Sn4Cu3Au4Pd [C2/m], under 3 GPa pressure
functional: r2SCAN meta-GGA
volume per atom: 17.8 A^3/atom

HfMo2N3 [P-3m1]
functional: r²SCAN+rVV10
calculated E_g: 0.00 eV

MoCrN2 [R-3m]
functional: DFT (PBE)
remark: not the ground state
near-Fermi-level density of states (DOS, window half-width ≈ 0.2 eV): 0.525 states/eV per atom
average v_F: 4.103 10⁵ m/s
spin polarization near E_F: 36.60 %
largest local magnetic moment (spin contribution): 2.779 μB

AlMo3C2 MAX phase, +2.4% equibiaxial strain in (0001)
functional: LDA (VWN)
near-Fermi-level density of states (DOS, window half-width ≈ 0.4 eV): 0.733 states/eV per atom

SiO2 (silica) [Ama2], -1% equibiaxial strain in (100)
functional: HSE06@PBE
calculated lowest direct bandgap: 7.541 eV
measured: unstrained SiO2 (P42/mnm): optical gap = 8.75 eV (single crystal, 290 K, optical absorption threshold)

AlOs2Mo [Fm-3m]
functional: MACE-MPA-0 (machine-learned potential)
bulk modulus K: 364 GPa

zinc-blende cadmium telluride, +3% equibiaxial strain in (111)
functional: PET-MAD-S 1.6+D3(BJ) (machine-learned potential)
lowest optical phonon frequency at Γ (imaginary shown as negative): 129.5 1/cm

Nb2HfN3 [P-3m1]
functional: PET-MAD-S 1.6 (machine-learned potential)
heat of formation: -1.42 eV/atom

ZnFeLa4O8 [P1]
functional: r2SCAN meta-GGA
total magnetic moment per atom: 0.29 μ_B/atom

InB2N3, two-dimensional structure, uniaxial strain ε_yy = +0.75%, y in-plane and ⊥ shortest lattice vector
functional: HSE06 hybrid DFT
ionization potential: 5.94 eV

TiZrN2 [P-6m2]
functional: PBE+SOC
remark: doubtful
average v_F: 4.249 10⁵ m/s

HfSiN [Cmmm]
functional: PET-OMat-S (machine-learned potential)
lowest optical phonon frequency at Γ (imaginary shown as negative): -376.6 1/cm

ScSbSTe2 [R3m], fixed InSbSTe2 cell
functional: PBE+D3(BJ)
elastic constant C13: 20.07 GPa
elastic constant C33: 47.30 GPa
elastic constant C44: 22.62 GPa
ν (Hill average): 0.260

NbTaNa2Se6 [R3]
functional: DFT (PBE)
volume per atom: 25.2 A^3/atom

Ge7C [P-43m]
functional: DFT (PBE)
mass per unit volume: 5.234 g/cm^3
avg. NN distance r_NN: 2.259 Å
length of lattice vector a: 5.486 Å
⟨d⟩ from the C site to its 4 NNs: 2.134 Å

AgIrMoTi [Pmm2]
functional: DFT (PBE)
near-Fermi-level density of states (DOS, window half-width ≈ 0.2 eV): 0.936 states/eV per atom
average v_F: 2.856 10⁵ m/s